Calculated properties

| Crystal | Symmetry | Case | Theory | Remark | Result | observed |
|---|---|---|---|---|---|---|
| monoclinic VAu<sub>4</sub> | C2/m, No. 12 | ε<sub>biax</sub> = -2.4% in the (001) plane | v2-sregTM | - | density of states within about 0.4 eV of the Fermi energy 0.546 states/eV per atom; maximum atom-resolved spin moment 1.849 μ_B | unstrained VAu4 (I4/m): ordered moment 1 μB (for V, pulsed-field magnetization) |
| Ag5Au2 | I4/mmm | - | DFT (r2SCAN) | - | atomic volume 17.4 A^3/atom | - |
| arsenopyrite-type iridium dinitride | - | -1% axial strain in the [010] direction | DFT (r2SCAN) | - | atomic volume 9.2 A^3/atom | - |
| Ti7Bi | I4/mmm | - | DFT (r2SCAN) | - | density of states within about 0.2 eV of the Fermi energy 1.166 states/eV per atom | - |
| Ba2SnGeO6 | P4/mmm | - | optB86b-vdW | - | calculated direct gap E<sub>g</sub>,dir 0.574 eV | - |
| Ti2SiGe | Pmmm | - | DFT (r2SCAN) | - | atomic volume 15.3 A^3/atom | - |
| L12 TiPd3 | Pm-3m | - | MACE-MPA-0 (machine-learned potential) | - | speed of sound (longitudinal, polycrystalline) 5.654 km/s; polycrystalline shear wave velocity 3.092 km/s; θ<sub>D</sub> from elastic constants 415.1 K | - |
| tetragonal Fe<sub>2</sub>Pt<sub>5</sub>Ni<sub>2</sub>Si | P4/mmm, No. 123 | - | PBEsol+SOC | doubtful | density of states within about 0.2 eV of the Fermi energy 1.062 states/eV per atom; maximum atom-resolved spin moment 2.834 μ_B; max. abs. orbital moment on a single atom 0.077 μ_B | - |
| tetragonal Mg<sub>4</sub>In<sub>3</sub>Sn | P4/mmm, No. 123 | - | TPSS | - | ΔH<sub>f</sub> -0.12 eV atom⁻¹ | - |
| hexagonal BaMgSi | P6<sub>3</sub>/mmc, No. 194 | - | DFT-PBEsol | - | lowest q = 0 optical phonon frequency ν<sub>opt</sub> (minus sign if imaginary) 50.29 cm⁻¹ | - |
| orthorhombic Ru<sub>6</sub>Zn<sub>5</sub>P | Immm, No. 71 | - | SG4 | - | calculated band gap 0.00 eV | - |
| tetragonal Li<sub>3</sub>RhO<sub>4</sub> | I4/mmm, No. 139 | - | PBEsol+SOC | - | density of states within about 0.2 eV of the Fermi energy 0.558 states/eV per atom; maximum atom-resolved spin moment 0.932 μ_B; max. abs. orbital moment on a single atom 0.021 μ_B | - |